Calculated properties

With HSEsol+SOC, we obtain for Sn$_2$HgBi$_2$ (#127) a theoretical E$_g$ of 0.00 eV.
With optB86b-vdW, we obtain for iodine replacing sulfur (2-fold site) in InAlS$_2$ (#12) (1/16 substitution) (remark: doubtful: it includes the strain energy of another functional's geometry) a ΔE$_{sub}$ of 0.54 eV.
With PET-OMat-S (machine-learned potential), we obtain for MnPdCo$_5$Ni (#38) a shear sound speed (polycrystalline) of 2.757 km s⁻¹ and a Debye temperature Θ$_D$ from the average sound velocity of 403.0 K.
With r2SCAN meta-GGA, we obtain for a (100)-oriented film of MgYAl$_4$ (~9 Å slab cut parallel to {11-20} of the hexagonal parent structure, with Cd occupying the outermost Mg sites) a density of states N(E) averaged over approximately E$_F$ ± 0.2 eV of 0.443 states/eV per atom.
Calculations on MnB4 (Pnnm) with HSE06 hybrid DFT yield an atomic volume of 7.1 Å3/atom. In the lab, MnB4 (C2/m) shows a volume of 7.33 Å³/atom (diffraction).
With DFT-LDA, we obtain for PtSSe (P-3m1) a density of states N(E) averaged over approximately E$_F$ ± 0.4 eV of 0.190 states/eV per atom.
Calculations on rhodium replacing cobalt (site 5 of 6) in Ru$_3$Co$_6$Cu$_5$ (#156) (doped with 5.56% rhodium) with r2SCAN meta-GGA yield a density of states N(E) averaged over approximately E$_F$ ± 0.4 eV of 0.810 states/eV per atom, a spin polarization near E$_F$ of -22.09 % and a largest on-site spin moment of 1.966 μ_B.
With DFT (PBEsol), we obtain for the RhAuCuZn (110) surface (#216) (4.3 Å thick film) a density of states N(E) averaged over approximately E$_F$ ± 0.2 eV of 0.558 states/eV per atom.
With TASK, we obtain for the MgAg$_2$SiTe$_4$ (100) surface (#121) (6.3 Å thick film) (remark: doubtful: the cells may differ in a second way, such as a distortion that only some of them made, so their differences needn't come from the stated change) a VBM depth below vacuum of 5.51 eV.
Calculations on an ultrathin sheet of ZrPtSe$_4$ (#12) (2L) with EV93 yield an electron affinity (EA) of 4.22 eV.
Calculations on a neutral vacant tungsten site (site 2 of 2) in WTi$_2$SiC$_4$ (#6) (32-atom cell, chemical potentials of the pure elements) with AM05 (remark: doubtful: it includes the strain energy of another functional's geometry) yield a ΔE$_f$ of 3.67 eV.
Calculations on NbMoSeTe$_3$ (#156) with PBEsol+DMFT yield a max. long-lived d moment (PM state) of 0.304 μ_B and a highest instantaneous on-site magnetic moment of the d electrons of 1.796 μ_B.